Simulation summary

delafossite CuAlO$_{2}$ (R-3m), ε_[11-20] = +0.8%, uniaxial / r2SCAN meta-GGA / lattice constant a: 2.847 Å / lattice constant c: 16.93 Å / density: 5.113 g/cm³ / mean distance to the nearest neighbour: 1.870 Å / shortest distance from O to its first shell of neighbours: 1.860 Å / longest distance from O to its first shell of neighbours: 1.911 Å; vs measured: unstrained CuAlO2 (R-3m): a = 2.861, c = 16.974 Å (powder X-ray diffraction); unstrained CuAlO2 (rhombohedral, R-3m): density 5.104 g/cm³ (X-ray)
Rb2AsOF5 (I4mm) / vdW-DF2 / mean electron effective mass: 0.94 m_e
MoNi6Zn (P4/mmm) / AM05 (remark: doubtful: the average over energy may be far from the value at the Fermi level itself, and can even change the other way) / density of states within about 0.2 eV of the Fermi level: 0.394 states/eV per atom
orthorhombic SnTe (Pnma), biaxially strained by -1% in the (100) plane / rVV10 (remark: without LO-TO splitting) / highest zone-center phonon frequency: 130 cm-1
tetragonal VW$_{2}$B$_{2}$ (P4/mbm) / DFT (PBEsol) (remark: without LO-TO splitting) / highest zone-center phonon frequency: 674 cm-1
BaGaAlSe4 (P4/nbm), -1.5% biaxial strain in the (001) plane / MACE-MPA-0 (machine-learned potential) / energy relative to the unstrained cell: 2.358 meV/atom / mean in-plane stress, positive in tension: -0.871 GPa
tetragonal BaMg$_{2}$Ag$_{4}$ (I4/mmm) / HSE06 hybrid DFT (remark: doubtful) / density of states within about 0.2 eV of the Fermi level: 0.278 states/eV per atom
tetragonal BeCu$_{2}$SiS$_{4}$ (I-42m), biaxially strained by +1% in the (100) plane / DFT (PBEsol) / energy relative to the unstrained cell: 1.230 meV/atom / mean in-plane stress, positive in tension: 1.201 GPa
CdBe3STe3 (R3m) / r2SCAN meta-GGA (remark: without LO-TO splitting) / highest zone-center phonon frequency: 495 cm-1
In2Te (Cmcm), +2% biaxial strain in the (100) plane / r2SCAN meta-GGA / volume: 31.6 Å³/atom
tetragonal Pt$_{5}$InGe (P4/mmm) / HSE06 hybrid DFT / theoretical band gap: 0.00 eV
cubic Tl$_{3}$VSe$_{4}$ (I-43m), biaxially strained by +4.5% in the (111) plane / PET-OMAD-S (machine-learned potential) / volume: 28.9 Å³/atom